Computed values

crystal & space group & system & functional & result & experiment \\
\hline
Heusler SnCo$_2$Ti & - & - & DFT-PBEsol & density of states within about 0.2 eV of the Fermi level 0.427 states/eV per atom; mean Fermi velocity 2.666 10⁵ m/s; spin polarisation near the Fermi level 27.94 %; largest spin moment on one atom 1.011 μB & ordered moment 1.03 μB (for Co, Moment per Co) \\
Sc$_2$LaMg$_9$ & C2/m & Zr dopant on a Sc site, 1 in 6 & DFT-HSE06 & substitution energy 0.56 eV & - \\
uranyl metaborate (UB$_2$O$_6$) & - & Zn dopant on a B site in a sheet, 1 in 6 & DFT-HSE06 & calculated widest gap near the Fermi level 3.171 eV; calculated gap between filled and empty levels 1.065 eV; net spin moment of the cell 1 μB; largest spin moment on one atom 0.459 μB & - \\
Ga2AlBN4 & P-42m & Ge substituting for B, 1 in 4 & r2SCAN+SOC & substitution energy 2.83 eV & - \\